DFT results

Crystal & Symmetry & System & Method & Remark & Result & experimental value \\
\hline
β-silicon nitride & P6$_3$/m, #176 & starting from the P63 structure & PET-OMat-S+D3(BJ) (machine-learned potential) & - & E − E(P63/m) 0.00 meV atom⁻¹ & - \\
Al$_3$GaRhEu & Pmma, #51 & - & PBE+U & - & total magnetic moment per atom 0.00 μB per atom & - \\
Mo$_2$WS$_6$ & Cm, #8 & -1.5% strain applied along the [010] axis & HSE06@PBE & - & theoretical min. direct gap 1.831 eV & - \\
AgCuSe (copper silver selenide) & Cmcm, #63 & +1.8% [001]/[100] shear strain & r2SCAN meta-GGA & - & theoretical min. direct gap 0.184 eV & - \\
Cs$_4$PF & Pmn2$_1$, #31 & +3% biaxial strain parallel to (001) & MACE-MPA-0 (machine-learned potential) & doubtful: it relaxed to a cell whose proportions differ from the given one's by over 8% & V/N 51.9 A^3/atom & - \\
TiHfN$_2$ & P3m1, #156 & -1% strain applied along the [1$\bar{1}$00] axis & DFT (PBEsol) & - & V/N 10.3 A^3/atom & - \\
Al$_3$GaAs$_4$ & Pm, #6 & +2.25% [001]/[100] shear strain & MACE-MPA-0+D3(BJ) (machine-learned potential) & - & energy difference ΔE with respect to the unstrained lattice 0.980 meV atom⁻¹; τ$_{shear}$ 0.609 GPa & - \\
Zr$_2$LaKO$_6$ & P4/mmm, #123 & - & MACE-MPA-0 (machine-learned potential) & - & isotropic shear modulus μ (Hill approximation) 79.35 GPa; E$_{VRH}$ 205.0 GPa; elastic stiffness coefficient c$_{11}$ 291.8 GPa; elastic stiffness coefficient c$_{12}$ 82.65 GPa; elastic stiffness coefficient c$_{13}$ 99.61 GPa; elastic stiffness coefficient c$_{33}$ 334.3 GPa & - \\
TiZrSnS$_6$ & - & two-dimensional structure & PW91 & - & CBM depth below vacuum 5.99 eV & - \\
Ga2AlN3 & P3m1 & - & WC & - & theoretical min. direct gap 2.442 eV & Ga2AlN3 (alloy, P63mc): band gap = 4.09 eV (film, photoluminescence peak) \\
TiCuAl4 & Cmme & - & r2SCAN+SOC & - & mean density of states in a window of roughly ±0.4 eV centred on E$_F$ 0.548 states/eV per atom & - \\
BC8 silicon & - & -1% biaxial strain parallel to (001) & DFT (PBE) & - & density ρ 2.564 g/cm3; average nearest-neighbor distance 2.337 Å; shortest bond length from Si to its first coordination sphere 2.337 Å; longest Si–X distance (X = first-shell neighbor) 2.387 Å; strain perpendicular to the (001) plane 0.497 % & Si (Si-III (gamma), cubic, Ia-3): density = 2.559 g/cm³ (metastable, after pressure release) \\
Ni$_6$PtMn & Fm$\bar{3}$m, #225 & -1.2% biaxial strain parallel to (111) & DFT (PBEsol) & - & theoretical E$_{gap}$ 0.00 eV & - \\
AlIn$_3$Sb$_4$ & Pmmm, #47 & - & PET-MAD-S 1.6 (machine-learned potential) & doubtful: it relaxed to a cell whose proportions differ from the given one's by over 8% & V/N 27.3 A^3/atom & - \\
ZnPb$_2$S$_3$ & P3m1, #156 & - & GW (G0W0 from LDA) & - & theoretical min. direct gap 2.373 eV & - \\
FeSi-type RuGe & - & -1.5% biaxial strain parallel to (001) & DFT (PBEsol) & without LO-TO splitting & ω$_{max}$(Γ) 308 cm-1 & - \\